{"formula": "calcium silver rhodium hydride (CaAgRhH6)", "sg": "F-43m, cubic", "case": "+1.5% uniaxial strain along [001]", "xc": "LDA", "volume [A^3/atom]": 8.8}
{"formula": "SnSi3", "sg": "P-3m1", "case": "at 4.5 GPa", "xc": "r2SCAN", "volume [A^3/atom]": 22.3}
{"formula": "hafnium molybdenum boride (HfMoB2)", "sg": "Amm2, orthorhombic", "xc": "LDA", "volume [A^3/atom]": 11.0}
{"formula": "intermetallic Mg2Au2Al", "sg": "C2/m, monoclinic", "xc": "MACE-MPA-0 (machine-learned potential)", "volume [A^3/atom]": 19.2}
{"formula": "tetragonal scheelite lutetium niobate", "case": "-0.5% biaxial strain in the (001) plane", "xc": "PET-MAD-S 1.6 (machine-learned potential)", "volume [A^3/atom]": 11.8}
{"formula": "rubidium lithium bismuth antimonide (Rb4Li2BiSb)", "sg": "Amm2, orthorhombic", "case": "-3% uniaxial strain along [001]", "xc": "r2SCAN", "volume [A^3/atom]": 40.1}
{"formula": "intermetallic RuNiAl2", "sg": "Fm-3m, cubic", "xc": "LDA", "volume [A^3/atom]": 12.2}
{"formula": "intermetallic NbPt2", "sg": "Immm, orthorhombic", "case": "-1.6% biaxial strain in the (001) plane", "xc": "PBEsol", "volume [A^3/atom]": 15.2, "experimental value": "unstrained NbPt2 (Immm): volume 15.60 Å³/atom (diffraction)"}
{"formula": "LaTlSe2", "sg": "P63/mmc", "xc": "PET-OMAD-S (machine-learned potential)", "volume [A^3/atom]": 30.7}
{"formula": "Ta3TiC2Sn2", "sg": "P3m1", "xc": "r2SCAN", "volume [A^3/atom]": 15.5}
{"formula": "lanthanum gold fluoride (LaAuF6)", "sg": "Fm-3m, cubic", "xc": "HSE06", "volume [A^3/atom]": 21.5}
{"formula": "BaSiN2", "sg": "I-42d, tetragonal", "xc": "PET-MAD-S 1.6 (machine-learned potential)", "volume [A^3/atom]": 14.3, "experimental value": "BaSiN2 (Cmce): volume 15.09 Å³/atom (150 K, diffraction)"}
{"formula": "Sc3Sb2S", "sg": "Immm, orthorhombic", "xc": "r2SCAN", "volume [A^3/atom]": 22.8}
{"formula": "YSc2In2N5", "sg": "C2/m", "xc": "PET-OMAD-S (machine-learned potential)", "volume [A^3/atom]": 12.3}
{"formula": "Re2CoAl3", "sg": "P4/mmm", "xc": "MACE-MPA-0 (machine-learned potential)", "volume [A^3/atom]": 13.2}
{"formula": "copper germanide (Cu2Ge)", "sg": "Fm-3m, cubic", "xc": "SCAN", "volume [A^3/atom]": 14.6}
{"formula": "hafnium silicate", "sg": "I41/amd, tetragonal", "case": "+0.5% uniaxial strain along [001]", "xc": "SCAN+rVV10", "volume [A^3/atom]": 10.6, "experimental value": "unstrained HfSiO4 (I41/amd): volume 10.73 Å³/atom (diffraction)"}
{"formula": "SeOCl2", "sg": "P21/m, monoclinic", "xc": "HSE06+D3", "volume [A^3/atom]": 27.1}
{"formula": "intermetallic SrLa2Zn3", "sg": "P4/mmm, tetragonal", "xc": "PET-MAD-S 1.6 (machine-learned potential)", "volume [A^3/atom]": 27.3}
{"formula": "coesite (silica)", "case": "+0.5% biaxial strain in the (010) plane", "xc": "Vashishta (force field)", "volume [A^3/atom]": 11.9, "experimental value": "unstrained SiO2 (C2/c): volume 11.39 Å³/atom (diffraction)"}
{"formula": "tantalum indium boride (Ta3InB)", "sg": "Pm-3m, cubic", "xc": "PBEsol", "volume [A^3/atom]": 16.5}
{"formula": "Gd3ZrO", "sg": "P-4m2", "case": "-3% uniaxial strain along [001]", "xc": "PBEsol", "volume [A^3/atom]": 21.9}
{"formula": "Y2Ni4Si2AsP", "sg": "Amm2, orthorhombic", "xc": "BLYP", "volume [A^3/atom]": 15.9}
{"formula": "intermetallic Mn2CoAl", "sg": "F-43m, cubic", "case": "+0.5% uniaxial strain along [001]", "xc": "r2SCAN", "volume [A^3/atom]": 12.9}
{"formula": "CdSnAsSb", "sg": "R3m", "case": "+1.5% uniaxial strain along [0001]", "xc": "BLYP", "volume [A^3/atom]": 35.2}
{"formula": "Cd2OTe", "sg": "I-42d, tetragonal", "xc": "PBEsol", "volume [A^3/atom]": 23.3}
{"formula": "intermetallic W5Mo", "sg": "P4/mmm, tetragonal", "xc": "AM05", "volume [A^3/atom]": 15.6}
{"formula": "Ba2Mn2FeCoP4", "sg": "C222", "xc": "r2SCAN", "remark": "doubtful: the cells may be in different spin or electronic states, so their differences needn't come from the stated change", "volume [A^3/atom]": 18.0}
{"formula": "zinc-blende BeS", "sg": "F-43m", "case": "-0.5% biaxial strain in the (111) plane", "xc": "PBEsol", "volume [A^3/atom]": 14.1}
{"formula": "ZnAl4As4S", "sg": "R3m, rhombohedral", "xc": "PET-OMat-S (machine-learned potential)", "volume [A^3/atom]": 23.0}
{"formula": "ordered Mg0.8Zn0.2O", "sg": "Immm, orthorhombic", "case": "at 4 GPa", "xc": "TM", "volume [A^3/atom]": 9.2}
{"formula": "yttrium gallium oxide (YGaO3)", "sg": "R-3c, rhombohedral", "xc": "MS0", "volume [A^3/atom]": 11.0}